Calculated properties

Q: What does r2SCAN give for BaCaGe2Zn2 (P-3m1)?
A: The volume is 24.4 A^3/atom.

Q: What does r2SCAN give for Ag4Ti3 (I4/mmm)?
A: The volume is 16.9 A^3/atom.

Q: What does PET-OMAD-S (machine-learned potential) give for α-CTa2?
A: The volume is 13.6 A^3/atom.
When it is measured, the volume is 13.77 Å³/atom (293 K, diffraction).

Q: What does r2SCAN give for NiW2 (Cmmm)?
A: The volume is 14.1 A^3/atom.

Q: What does LDA give for Sr2MgAlIn2 (P1)?
A: The volume is 27.0 A^3/atom.

Q: What does PET-MAD-S 1.6+D3(BJ) (machine-learned potential) give for Ag2CdGeS2Se2 (C2)?
A: The volume is 24.1 A^3/atom.

Q: What does HSE06 give for CuHfZn2 (F-43m)?
A: The volume is 15.4 A^3/atom.

Task: estimate the MS0 result for NbP2 (C2/m) ([010] axis strained uniaxially by +3.6%).
Answer: volume 16.3 A^3/atom